Within PET-OMat-S (machine-learned potential), FePt2Ni3 (P4/mmm) is found to have an incompressibility of 203 GPa.

Neutral V_As (next to 4 Al) in GaAl2PAs2 (P3m1) (24-atom supercell) was studied in r2SCAN (remark: doubtful: the moment doesn't fit the electron count, so bands are partly filled on this k-mesh), where its net magnetic moment of the simulation cell (spin only) equals 0.782 Bohr magnetons and its largest local spin magnetic moment μ_spin equals 0.059 Bohr magnetons.

N_O (site 4 of 6) in SbTiNbO6 (P-1) (with 8.33% nitrogen) was studied in WC, where its computed HOMO-LUMO energy gap ΔE_HL equals 0.565 eV.

TaNb2HfC3(11-20) (R3m) (thickness t = 7.9 Å) was studied in PBE, where its computed bandgap equals 0.00 eV.

Within PBE, Li2TaNbO6 (R3) (remark: doubtful: it includes the strain energy of another functional's geometry) is found to have an energy relative to the composition-weighted average of LiNbO3 and LiTaO3 in their R3c forms of 2.070 meV/atom.

Within PBE+D3, neutral V_Zn in CdHgZnS3 (P3m1) (24-atom supercell, referenced to the pure elements) is found to have an energy of formation of 3.70 eV.

Within LDA, NbSiC2 (P63mc) is found to have an electronic density of states near the Fermi level (within about 0.2 eV) of 0.422 states/eV per atom.

Ga2NAs (P3m1) was studied in PBE, where its a equals 3.646 Å and its c equals 12.07 Å.

AuPd3In (Cm) was studied in PBE, where its average volume per atom equals 17.2 Å³ per atom.

Within GFN1-xTB (tight binding), cubic GaP is found to have an incompressibility of 69 GPa. When it is measured, the bulk modulus is 88.2 GPa (300 K, from measured elastic constants).

A (010)-oriented film of Si2N2O (thickness t ≈ 8 Å) was studied in PBEsol, where its conduction band minimum below the vacuum level equals 3.57 eV.

Within r2SCAN+rVV10, neutral Vac_V in VCo2Al (Fm-3m) (32-atom supercell) (remark: doubtful: the average over energy may be far from the value at the Fermi level itself, and can even change the other way) is found to have a spin polarization ratio near the Fermi energy of 62.35 %.

Al substituting for Ge in HfGeO4 (Cmmm) (1 in 4) was studied in PBE, where its ΔE_sub equals -1.83 eV.

Within PBEsol, HfZr2CN2(010) (Imm2) (thickness t = 9.1 Å) is found to have a surface formation energy of 1.66 J/m².

ZrPtGe2 (Pmn21) was studied in r2SCAN+SOC, where its electronic density of states near the Fermi level (within about 0.2 eV) equals 0.358 states/eV per atom.

WMoAl10 (P312) was studied in LDA, where its a equals 4.851 Å and its c equals 8.768 Å.